First-principles data

potassium nitrate (space group #59), P21/c before relaxation
functional: GGA-PBE
atomic volume: 14.8 Å³ per atom
experimental value: KNO3 (R3m): volume 15.04 Å³/atom (123 K, diffraction)

ordered PbTe0.5S2.5 (space group #15)
functional: GGA-PBEsol
atomic volume: 24.8 Å³ per atom

Sc2GaAl2N5 (space group #12)
functional: mBJ
hole effective mass mh* harmonically averaged over directions: 0.581 m_e

SiGe2N4 (space group #11), [001]–[010] shear strain: +1.5%
functional: GGA-PBE
average nearest-neighbor distance ⟨dNN⟩: 1.788 angstrom
shortest N–X distance (X in the first shell): 1.739 angstrom
longest center-to-vertex distance in the N coordination polyhedron: 1.871 angstrom

WMo3Te8 (space group P-6m2)
functional: rev-vdW-DF2
atomic volume: 25.4 Å³ per atom

CdZn3S2Se2 (space group #160), -1.2% (11-20) biaxial strain
functional: Stillinger-Weber (force field)
atomic volume: 22.1 Å³ per atom

Ti6CN5 (space group #164)
functional: GGA-PBE
crystallographic density Dx: 5.274 g/cm³
average nearest-neighbor distance ⟨dNN⟩: 2.125 angstrom
lattice parameter a: 3.014 angstrom
c lattice constant: 14.78 angstrom
average Ti-site bond length (6 nearest neighbors): 2.132 angstrom

CuPb3Se2Te2 (space group #6)
functional: SevenNet-0 (machine-learned potential)
remark: without LO-TO splitting
top zone-centre optical mode: 173 cm⁻¹

cubic SRO
functional: GGA-PBE
remark: not the ground state; doubtful
maximum local spin moment: 1.430 μ_B
experimental value: SrRuO3 (Pnma): ordered moment 1.4 μB (for Ru, at a low temperature, by neutron diffraction, on a powder)

spinel hafnium(IV) nitride
functional: GGA-PBEsol
Voigt-Reuss-Hill Poisson ratio ν_VRH: 0.319
longitudinal sound velocity vl (polycrystalline): 5.786 km s⁻¹
shear sound speed (polycrystalline): 2.982 km s⁻¹
Debye temperature from elastic constants: 423.3 K

ordered SnS0.5Se1.5 (space group #156)
functional: LDA
theoretical VBM–CBM gap: 0.38 eV

InB2Sb2As (space group #156), pressurized to 6 GPa
functional: LDA
atomic volume: 19.3 Å³ per atom

CdZnGa4O8 (space group #216)
functional: MS2
remark: doubtful
hole effective mass mh* harmonically averaged over directions: 2.148 m_e

orthorhombic SiP2 (space group Pbam), +1.5% shear strain between [010] and [001]
functional: HSE06@PBE
theoretical direct gap Eg,dir: 1.852 eV
experimental value: unstrained SiP2 (Pbam): optical gap 1.89 eV (300 K, optical absorption)

MgCd4Zn3O8 (space group #6), uniaxially strained by +2.4% along [001], zero transverse strain
functional: HSE06@PBE
theoretical direct gap Eg,dir: 1.744 eV

WMoS2Se2 (space group #156)
functional: PET-OMat-S+D3(BJ) (machine-learned potential)
atomic volume: 18.6 Å³ per atom

ordered Si0.5Sn0.5 (space group #186)
functional: PET-OMat-S (machine-learned potential)
energy relative to the Cm phase: 19.43 meV per atom

demicheleite-(Br) (bismuth sulfobromide)
functional: r2SCAN+D3(BJ)
longest center-to-vertex distance in the S coordination polyhedron: 2.727 angstrom

PtIr7Ge7Si (space group Cm), on the lattice of PtNi7Ge7Si
functional: GGA-PBEsol
average nearest-neighbor distance ⟨dNN⟩: 2.373 angstrom
average Ir-site bond length (10 nearest neighbors): 2.573 angstrom

Sr2HfPbO6 (space group #123), pressurized to 6 GPa
functional: GGA-PBEsol
lattice parameter a: 5.801 angstrom
c lattice constant: 4.116 angstrom
crystallographic density Dx: 7.876 g/cm³
average nearest-neighbor distance ⟨dNN⟩: 2.202 angstrom

CsHgSbSe3 (space group Cmc21), +2% biaxial strain in the (100) plane
functional: LDA
atomic volume: 30.6 Å³ per atom

Mn3FeGe4 (space group #146), pressurized to 2 GPa
functional: LAK
total magnetic moment per atom: 1.18 μ_B/atom

NbTi3O8 (space group C2/m), +2.4% uniaxial strain along [100]
functional: LDA
maximum local spin moment: 0.000 μ_B

K2InAs (space group #194)
functional: GGA-PBEsol
atomic volume: 31.4 Å³ per atom

K2SnCl6 (space group Fm-3m), -1.2% uniaxial strain along [110]
functional: PW91
atomic volume: 29.6 Å³ per atom
experimental value: unstrained K2SnCl6 (Fm-3m): volume 27.45 Å³/atom (diffraction)

V2CrO6 (space group #121)
functional: GGA-PBE
enthalpy of formation: -1.92 eV per atom

ZrSiS4 (space group #65)
functional: GGA-PBE
density of electronic states g(E) within roughly 0.2 eV on either side of the Fermi level: 0.132 states/eV per atom

Sr2MnFeO6 (space group #225), pressurized to 7.5 GPa
functional: SevenNet-l3i5 (machine-learned potential)
atomic volume: 11.3 Å³ per atom

Pb2HfTaO6 (space group #123)
functional: GGA-PBE
enthalpy of formation: -2.31 eV per atom

VAl5 (space group R-3c)
functional: GGA-PBEsol
remark: doubtful: it includes the strain energy of another functional's geometry
enthalpy of formation: -0.17 eV per atom

ordered InSe0.5S0.5 (space group #156), pressurized to 3 GPa
functional: PBE+D3(BJ)
remark: without LO-TO splitting
top zone-centre optical mode: 293 cm⁻¹

Sc2AlN3 (space group #164), uniaxially strained by +1.6% along [0001], zero transverse strain
functional: r²SCAN
theoretical direct gap Eg,dir: 2.232 eV